First-principles data

| Crystal | Symmetry | System | expt. | Functional | Volume [Å³/atom] |
|---|---|---|---|---|---|
| AuGa2 | Fm-3m | +3% uniaxial strain along [001] | unstrained AuGa2 (Fm-3m): volume = 18.57 Å³/atom (diffraction) | CHGNet 0.3.0 (machine-learned potential) | 19.9 |
| ε-ZrH$_2$ | I4/mmm | P = 15 GPa | ZrH2 (I4/mmm) at ambient pressure: volume = 9.25 Å³/atom (diffraction) | DFT-PBEsol | 8.1 |
| Rh$_3$Pt | P-6m2 | - | - | DFT-PBEsol | 14.0 |
| B2 YAu | Pm-3m | - | volume = 22.54 Å³/atom (diffraction) | DFT-PBE | 23.4 |
| TiNbC$_2$ | P4/mmm | - | - | PET-OMat-S (machine-learned potential) | 10.9 |
| MgB$_2$C$_2$ | P-3m1 | - | - | PBE+D3 | 7.4 |
| scheelite SrWO$_4$ | I4$_1$/a | - | - | PET-OMAD-S (machine-learned potential) | 14.4 |
| rock-salt SrS | Fm-3m | P = 2 GPa | SrS (Fm-3m) at ambient pressure: volume = 27.27 Å³/atom (diffraction) | DFT-PBEsol | 25.7 |
| 2H-Si | - | - | Si (Fd-3m): volume = 20.02 Å³/atom (diffraction) | DFT-PBEsol | 20.1 |
| GaBP$_2$ | P3m1 | (0001) biaxial strain, ε = +2.4% | - | SCAN | 16.6 |
| hexagonal close-packed Zn | - | P = 20 GPa | Zn (P63/mmc) at ambient pressure: volume = 15.21 Å³/atom (diffraction) | DFT-PBEsol | 12.0 |
| rock-salt CaS | Fm-3m | - | volume = 23.03 Å³/atom (diffraction) | DFT (LDA) | 21.5 |